{"formula": "fcc Ag", "expt.": "volume = 16.87 Å³/atom (diffraction)", "xc": "PBE", "average volume per atom [Å³/atom]": 18}
{"formula": "3C-SiC", "sg": "F-43m", "case": "-2.4% uniaxial strain along [110]", "expt.": "unstrained SiC (F-43m): volume = 10.35 Å³/atom (diffraction)", "xc": "PBEsol", "average volume per atom [Å³/atom]": 10}
{"formula": "L10 NiCu", "sg": "P4/mmm", "xc": "PBEsol", "average volume per atom [Å³/atom]": 11}
{"formula": "SrSi2", "sg": "R-3m", "expt.": "SrSi2 (P4332): volume = 23.26 Å³/atom (diffraction)", "xc": "PET-OMAD-S (machine-learned potential)", "average volume per atom [Å³/atom]": 24}
{"formula": "Hf2Ge", "sg": "I4/mcm", "case": "-1.2% biaxial strain in the (001) plane", "xc": "PBEsol", "average volume per atom [Å³/atom]": 18}
{"formula": "NaCl-type LiBr", "expt.": "volume = 20.81 Å³/atom (diffraction)", "xc": "PET-OMAD-S (machine-learned potential)", "average volume per atom [Å³/atom]": 20}
{"formula": "CaMgSi2O6", "sg": "R-3", "expt.": "CaMgSi2O6 (C2/c): volume = 10.98 Å³/atom (diffraction)", "xc": "PET-OMAD-S (machine-learned potential)", "average volume per atom [Å³/atom]": 11}
{"formula": "face-centered cubic Pt", "expt.": "volume = 15.09 Å³/atom (diffraction)", "xc": "PET-MAD-S 1.6 (machine-learned potential)", "average volume per atom [Å³/atom]": 15}